First-principles data

Within PBEsol, PbGe<sub>4</sub> in I-4m2, tetragonal (+3.6% (001) biaxial strain) is found to have a mean atomic volume of 27.1 Å^3/atom.
NiCuSn<sub>8</sub> in C222, orthorhombic was studied in r2SCAN, where its mean atomic volume equals 23.3 Å^3/atom.
Within PBEsol, PtNi<sub>3</sub>GeSi<sub>3</sub> in Pm, monoclinic is found to have a mean atomic volume of 13.0 Å^3/atom.
ordered Ga<sub>0.75</sub>Al<sub>0.25</sub>Sb<sub>0.5</sub>As<sub>0.5</sub> in Pmm2, orthorhombic (+2% (100) biaxial strain) was studied in PET-OMat-S (machine-learned potential), where its mean atomic volume equals 27.6 Å^3/atom.
Within MACE-MPA-0 (machine-learned potential), Ag<sub>3</sub>Cu<sub>3</sub>Sn<sub>2</sub> in Pm, monoclinic (+1.5% (001) biaxial strain) is found to have a mean atomic volume of 17.2 Å^3/atom.
Within PBE, Co<sub>2</sub>PtPd in Cmmm, orthorhombic (AFM stacking of FM (010) layers) is found to have a mean atomic volume of 13.4 Å^3/atom.
Within PET-OMat-S (machine-learned potential), CrSi<sub>4</sub>NbN<sub>6</sub> in P-3m1, trigonal is found to have a mean atomic volume of 9.2 Å^3/atom.
Within LDA, CdZn<sub>2</sub>Te<sub>3</sub> in P3m1, trigonal is found to have a mean atomic volume of 29.3 Å^3/atom.
When V3B2 (P4/mbm) is measured, the volume is 10.02 Å³/atom (diffraction). V<sub>3</sub>B<sub>2</sub> in P4/mbm, tetragonal was studied in PET-MAD-S 1.6 (machine-learned potential), where its mean atomic volume equals 9.8 Å^3/atom.
ordered Hg<sub>0.5</sub>Cd<sub>0.5</sub>Se<sub>0.5</sub>Te<sub>0.5</sub> in R3m, rhombohedral was studied in Stillinger-Weber (force field), where its mean atomic volume equals 30.7 Å^3/atom.
Within MACE-MPA-0 (machine-learned potential), Cu3Cd in Pmmm (remark: doubtful) is found to have a mean atomic volume of 14.2 Å^3/atom.
ordered Sn<sub>0.25</sub>Si<sub>0.25</sub>Ge<sub>0.5</sub> in R3m, rhombohedral was studied in PET-OMAD-S (machine-learned potential), where its mean atomic volume equals 24.7 Å^3/atom.
CdSnO<sub>2</sub> in P4mm, tetragonal was studied in LDA, where its mean atomic volume equals 16.2 Å^3/atom.
Within PBE, ordered In<sub>0.5</sub>GaAl<sub>0.5</sub>S<sub>3</sub> in R3, rhombohedral is found to have a mean atomic volume of 19.4 Å^3/atom.
Within GFN1-xTB (tight binding), ordered Ga<sub>0.75</sub>Al<sub>0.25</sub>N in Pm, monoclinic (-3% (001) biaxial strain) is found to have a mean atomic volume of 12.3 Å^3/atom.
In experiments on unstrained LiGaMo2O8 (P-1), the volume is 12.93 Å³/atom (293 K, diffraction). LiGaMo<sub>2</sub>O<sub>8</sub> in P-1, triclinic (-2.4% (010) biaxial strain) was studied in r2SCAN, where its mean atomic volume equals 12.6 Å^3/atom.